Calculated properties

1. NiHg (space group Pm-3m), compare: mixture: LDA against the same mixture energy in LDA above the mixture of its competing phases 124 meV per atom
2. KLiO (space group P6_3/mmc): r2SCAN, on the structure from B3LYP, of the electrons alone, at long wavelengths refractive index in r2SCAN 1.705, birefringence in r2SCAN 0.154
3. Ba2Bi2O5 (space group P2_1/c): G0W0 with spin-orbit coupling computed band gap 3.2 eV
4. TiTcH (space group P4/mmm): r2SCAN volume 11 Å³ per atom
5. Cd2BiI (space group R-3m): r2SCAN volume 39 Å³ per atom
6. ThAl3 (space group P6_3/mmc): r2SCAN+rVV10 highest plasma frequency 5.17 eV, ratio of the highest to the middle plasma frequency 1.2
7. NaAgSb (space group F-43m): r2SCAN, from the optical spectrum plasma energy of the free electrons 5.16 eV
8. YbCl2 (space group Pnnm): r2SCAN+rVV10 computed least direct gap 1.03 eV
9. CsHg2ScCl6 (space group C2/m): r2SCAN+rVV10 density 4.90 g/cm³, energy above competing phases 54 meV/atom, cohesive energy 3.20 eV/atom
10. BaPo2 (space group P42/mnm): rev-vdW-DF2 density 6.11 g/cm³, states at Fermi level 1.189 per eV per atom
11. SbSI (space group F-43m): r2SCAN+rVV10 magnetic moment 0.0 μB per atom
12. CaZn2P2 (space group P-3m1): HSE06+D3 volume 18 Å³ per atom; vs experimental value: volume 19.31 Å³/atom (diffraction)
13. TlBiS2 (space group P6_3/mmc): r2SCAN, averaged at 300 K mean hole mass 0.26 mₑ
14. CeThRh2Sb2 (space group P-4m2), temperature: 300: Boltzmann equation in PET-OMat, on a structure that the potential relaxed and DFT didn't share of the lattice thermal conductivity that is tunnelling between modes at 300 K by the Boltzmann equation in a learned potential 6 %, share of the heat-carrying phonons' scattering that is by four-phonon collisions at 300 K by the Boltzmann equation in a learned potential 16 %, free path beyond which half of the heat is carried at 300 K by the Boltzmann equation in a learned potential 10.5 nm
15. (H3O)NO3 (space group R3): r2SCAN+D4 density 1.85 g/cm³, energy above competing phases 9 meV/atom; vs experimental value: (H3O)NO3 (solid, Pna21): density 1.764 g/cm³ (194 K)
16. HgCdO2 (space group C2/m): optB86b-vdW formation energy -0.8 eV per atom